| compound | symmetry | theory | remark | net magnetic moment [μB per atom] | lab value |
|---|---|---|---|---|---|
| Y2FeSi2 | C2/m | r²SCAN | - | 0.0 | - |
| Al2Ti5N3 | R-3m | r²SCAN | - | 0.0 | - |
| Bi2NiO6 | P42/mnm | HSE | - | 0.0 | - |
| Sr4BiNTe | P4/nmm | r2SCAN+rVV10 | - | 0.0 | - |
| SrZn2O3 | Immm | r2SCAN0 | - | 0.0 | - |
| LiFePO4 | Pnma | r2SCAN+U | - | 0.0 | saturation moment per atom = 0.6286 μB (orthorhombic olivine, single crystal, in a saturating field, 5 K, pulsed-field magnetization) |
| La3BiO6 | Cmcm | r²SCAN | - | 0.0 | - |
| Cu2CdGeSe3S | Cm | r2SCAN+rVV10 | - | 0.0 | - |
| MgZn4Se5 | I-4 | HSE | - | 0.0 | - |
| Sc5MgIn2 | Amm2 | r²SCAN | the magnetic order is undecided | 0.3 | - |
| LaCo2AsN | Cmcm | r²SCAN | - | 0.0 | - |
| CdSnSb2 | I-42d | r2SCAN+rVV10 | - | 0.0 | - |
| NdGeH | Cmcm | r²SCAN | 4f moments left out | 0.0 | - |
| Th3OsTe2 | C2/m | HSE | - | 0.0 | - |
| ZnAl10O16 | R3m | r2SCAN0 | - | 0.0 | - |
| SrZnCo(PO4)2 | P-1 | r2SCAN+U | - | 0.0 | - |